Simulation summary

24R-silicon carbide (R3m, rhombohedral), Ga dopant on a Si site (Ga_Si) (site 3 of 8), Ga doping level: 3.12% by PBEsol → theoretical largest gap near EF 1.482 eV, theoretical energy of the lowest unoccupied state relative to the highest occupied state 0.000 eV [expt.: undoped SiC (24R, R3m): band gap = 2.73 eV]
Pb2CdSnSe4 (R-3m, rhombohedral), neutral vacant Pb site (Va_Pb), supercell of 32 atoms by HSE06 (remark: doubtful) → theoretical largest gap near EF 0.337 eV
Cu2CdSnTe4 (I-42m) by WC → theoretical largest gap near EF 0.372 eV, theoretical energy of the lowest unoccupied state relative to the highest occupied state 0.000 eV
In7GaP4As4 (Pmm2, orthorhombic), neutral vacant In site (Va_In) (site 2 of 4), supercell of 32 atoms by HSE06 → theoretical largest gap near EF 0.770 eV, theoretical energy of the lowest unoccupied state relative to the highest occupied state 0.000 eV
RbBaRhF6 (F-43m, cubic), Cs dopant on a Rb site (Cs_Rb), substituted fraction x = 1/4 by HSE06 → theoretical largest gap near EF 4.637 eV, theoretical energy of the lowest unoccupied state relative to the highest occupied state 4.637 eV
copper metasilicate (Pmma, orthorhombic), vanadium dopant on a Cu site, V doping level: 25% by HSE06+D3(BJ) (remark: not the ground state) → theoretical largest gap near EF 0.607 eV, theoretical energy of the lowest unoccupied state relative to the highest occupied state 0.000 eV, M_tot per cell 4 Bohr magnetons, maximum atom-resolved spin moment 1.853 Bohr magnetons [expt.: undoped CuSiO3 (dehydrated dioptase, R-3): band gap = 3.52 eV (powder, 300 K, UV-VIS reflectance)]
LiRuBi2O6 (P21/c, monoclinic), Sn dopant on a Bi site (Sn_Bi), substituted fraction x = 1/8 by HISS (remark: not the ground state; doubtful: the cell isn't fully relaxed) → theoretical largest gap near EF 1.984 eV, theoretical energy of the lowest unoccupied state relative to the highest occupied state 1.984 eV, M_tot per cell 11 Bohr magnetons, maximum atom-resolved spin moment 1.797 Bohr magnetons
ScIn4GaN6 (P3, trigonal), Ge dopant on an In site (Ge_In) (site 1 of 2), substituted fraction x = 1/12 by HSE06 → theoretical largest gap near EF 1.735 eV, theoretical energy of the lowest unoccupied state relative to the highest occupied state 0.000 eV